First-principles data

C₆H₆CuN₈O₄ (P2₁/c) by r2SCAN+rVV10 -> Vzz(Cu) -5.50 ×10²¹ V/m², asymmetry parameter of the electric field gradient at Cu 0.52, modulus of the copper nuclear quadrupole coupling e²Qq/h 29.3 MHz, highest ν_NQR(Cu) 15.3 MHz
Ba3MgRuIrO9 (P-3m1) by DFT (r2SCAN) -> ab-plane effective electron mass 2.8 m_0
Cr6AlSn (R-3) by DFT (r2SCAN) (remark: With all its spins parallel, the crystal lies 284 meV per spin above this order in r2SCAN, which is far less than in the model. So its spins don't follow the model, and none of these values can be relied on) -> mean Cr spin magnetic moment including the spin polarization it induces 3.35 μB
magnesium mercury zinc fluoride (MgHgZnF₆) (P-31c) by DFT (r2SCAN) -> ⟨q_Bader⟩(Mg) 1.79 e, ⟨q_Bader⟩(Hg) 1.40 e, ⟨q_Bader⟩(Zn) 1.52 e, ⟨q_Bader⟩(F) -0.78 e
C₆H₉CdCl₂N₃S (P-1) by r2SCAN+rVV10 -> Vzz(Cd) 4.78 ×10²¹ V/m², asymmetry parameter of the electric field gradient at Cd 0.76, Vzz(S) 20.5 ×10²¹ V/m², asymmetry parameter of the electric field gradient at S 0.34, modulus of the sulfur nuclear quadrupole coupling e²Qq/h 34.4 MHz, highest ν_NQR(S) 17.5 MHz
Sr2CoWO6 (P-1) by r2SCAN+U -> me* at 7° from a 1.5 m_0, effective electron mass at 31° to the b* axis 2.2 m_0, electron mass 8° off the ab-plane normal 4.3 m_0
gamma′-Co₃Ta by DFT (r2SCAN) -> mean Co spin magnetic moment including the spin polarization it induces 0.61 μB
Sc₆Si₂Se₃S (C2/m) by DFT (r2SCAN) -> Sc 3d electron count per atom (filled states) 1.9, occupied Sc 3d band center relative to the Fermi level -2.97 eV, Si 3p electron count per atom (filled states) 3.4, occupied Si 3p band center relative to the Fermi level -2.12 eV, Se 4p electron count per atom (filled states) 4.8, occupied Se 4p band center relative to the Fermi level -4.63 eV
low-temperature clinopyroxene VLiSi₂O₆ by r2SCAN+U -> mean V spin magnetic moment including the spin polarization it induces 2 μB
Mn-Ir-Pt compound MnIr₂Pt (P4/mmm) by DFT (r2SCAN) -> Mn 3d electron count per atom (filled states) 5.5, occupied Mn 3d band center relative to the Fermi level -2.84 eV, Ir 5d electron count per atom (filled states) 8.0, occupied Ir 5d band center relative to the Fermi level -3.22 eV, Pt 5d electron count per atom (filled states) 8.8, occupied Pt 5d band center relative to the Fermi level -4.16 eV
Y-Ga-Al compound YGa₂Al (Cmcm) by DFT (r2SCAN) -> hyperbolic bandwidth 0.00 eV, mean ε2 over 800–2500 nm (interband only, no Drude term) 48
lanthanum magnesium nickel arsenide (La₂MgNi₄As₃) (P-4m2) by DFT (r2SCAN) -> Vzz(La) 6.60 ×10²¹ V/m², asymmetry parameter of the electric field gradient at La 0.74, modulus of the lanthanum nuclear quadrupole coupling e²Qq/h 32.9 MHz, highest ν_NQR(La) 6.64 MHz, Vzz(Mg) -0.48 ×10²¹ V/m², asymmetry parameter of the electric field gradient at Mg 0.00
potassium protactinium phosphide (KPaP₂) (R-3m) by hybrid DFT (HSE06) -> computed smallest direct gap 2.16 eV, computed Eg^SOC 2.04 eV, computed SOC-corrected minimum direct gap 2.13 eV
hP12-tungsten diboride by DFT (r2SCAN) -> volume 9.1 Å^3/atom [experimental value: volume 8.91 Å³/atom (diffraction)]
gold indium sulfide (AuIn₅S₈) (F-43m) by GW (G₀W₀@HSE06) -> computed smallest direct gap 1.01 eV, quasiparticle residue at the top of the valence band 0.76, quasiparticle renormalization factor Z at the CBM 0.79, computed Eg^SOC 0.85 eV, computed SOC-corrected minimum direct gap 0.99 eV
Y-Fe-Sn compound Y₂FeSn₆ (Cmmm) by DFT (r2SCAN) -> net magnetization 0.00 μ_B/atom
Ti-V-Al compound TiV₆Al (Amm2) by DFT (r2SCAN) -> dNN(V–V) 2.57 Å, distance between the nearest vanadium and aluminum atoms 2.66 Å, distance between the nearest titanium and vanadium atoms 2.67 Å
calcium tin sulfide (CaSn₃S₄) (Cmmm) by DFT (r2SCAN) -> interband imaginary permittivity ε″ at 3 eV 16, interband imaginary permittivity ε″ at 5 eV 13
lithium lead bromide (Li₂Pb₃Br₈) (C2/m) by r2SCAN shifted to the HSE06 gap + SOC -> refractive index for 589 nm light polarised at an angle of 31° to the a-axis 2.18, refractive index at 589 nm for light polarized along b 2.23, refractive index n for 589 nm light polarised at 10° to the c axis 2.23
Ta3VGe2C2 (P3m1) by DFT (r2SCAN) -> distance between the nearest vanadium and carbon atoms 2.10 Å, distance between the nearest tantalum and carbon atoms 2.19 Å, distance between the nearest vanadium and germanium atoms 2.58 Å, distance between the nearest tantalum and germanium atoms 2.70 Å
calcium silver nitride (Ca₆Ag₃N) (P2₁/c) by DFT (r2SCAN) -> ρ × λ (worst axis) 61.1 ×10⁻¹⁶ Ω m²
GdIBr (Pm) by r2SCAN+rVV10 -> hole mass along the b-axis 3.5 m_0, hole eff. mass (3° from [101]) 5.2 m_0, hole effective mass along [10−1] 18 m_0
Ca-In compound CaIn₆ (P4/nbm) by DFT (r2SCAN) -> electronic density of states at the Fermi level N(EF) 0.37 per eV per atom
TiMgSiO₅ (P1) by hybrid DFT (HSE06) -> computed smallest direct gap 4.64 eV, computed Eg^SOC 4.58 eV